- CuLi2Br3 (space group Imm2, #44): DFT (r2SCAN) volume 24.1 Å³ per atom
- Ca6Ag5Zn (space group Cmmm): DFT (r2SCAN) volume 24.9 Å³ per atom
- Au2Nb3Ti3 (space group R32, #155): DFT (r2SCAN) volume 17.1 Å³ per atom
- K2NHS2O7 (space group P21/c): DFT (r2SCAN) volume 15.0 Å³ per atom [measured: volume = 14.99 Å³/atom (diffraction)]
- AuPtMg2 (space group P4/mmm, #123): DFT (r2SCAN) volume 16.4 Å³ per atom
- Ta2Ca3Na2O9 (space group R32, #155): DFT (r2SCAN) volume 14.0 Å³ per atom [measured: volume = 13.77 Å³/atom (293 K, diffraction)]
- PuIn2FeO8 (space group Cmmm, #65): r2SCAN+U volume 12.6 Å³ per atom
- RbTlNpF6 (space group P-31c): r2SCAN+U volume 21.0 Å³ per atom